{"compound": "Cd2YAsO6", "space_group": "R3", "method": "GGA-PBEsol", "electron effective mass [electron masses]": 0.28}
{"compound": "Rb2PdF3Cl", "space_group": "Amm2", "method": "HISS", "remark": "doubtful", "electron effective mass [electron masses]": 1.80}
{"compound": "Ni₃Ba₂", "space_group": "P-3m1", "method": "MS2", "remark": "doubtful", "density of states within about 0.2 eV of the Fermi level [states/eV per atom]": 0.894}
{"compound": "CdSiCl₆", "space_group": "R-3", "method": "SG4", "electron effective mass [electron masses]": 0.47}
{"compound": "Ni₅SiAs", "space_group": "P4/mmm", "system": "under uniaxial strain of +0.5% in the [001] direction", "method": "r²SCAN", "volume [Å³ per atom]": 11.6}
{"compound": "Al₂Cu₂PtIrTa₂", "space_group": "P-4m2", "method": "GGA-PBEsol", "density of states within about 0.2 eV of the Fermi level [states/eV per atom]": 0.392}
{"compound": "lead telluride (PbTe)", "space_group": "P6₃/mmc", "system": "under uniaxial strain of -1.6% in the [11-20] direction", "method": "GGA-PBEsol", "volume [Å³ per atom]": 33.8, "lab value": "unstrained PbTe (Fm-3m): volume 33.90 Å³/atom (diffraction)"}
{"compound": "PtAgRbF₆", "space_group": "P312", "method": "r²SCAN", "calculated smallest direct gap [eV]": 2.727}
{"compound": "CdNi₄Sb", "space_group": "C2/m", "method": "HSE", "remark": "doubtful; without LO-TO splitting", "highest zone-center phonon [cm⁻¹]": 226}
{"compound": "NiPtSi₂", "space_group": "P4mm", "method": "AM05", "formation energy [eV per atom]": -0.60}
{"compound": "BeZn4S4Te", "space_group": "R3m", "system": "-2.4% uniaxial strain along [11-20]", "method": "GGA-PBEsol", "lowest optical phonon at the zone centre (negative if imaginary) [cm⁻¹]": 34.09}
{"compound": "WSrF₆", "space_group": "P312", "method": "SCAN+rVV10", "formation energy [eV per atom]": -3.01}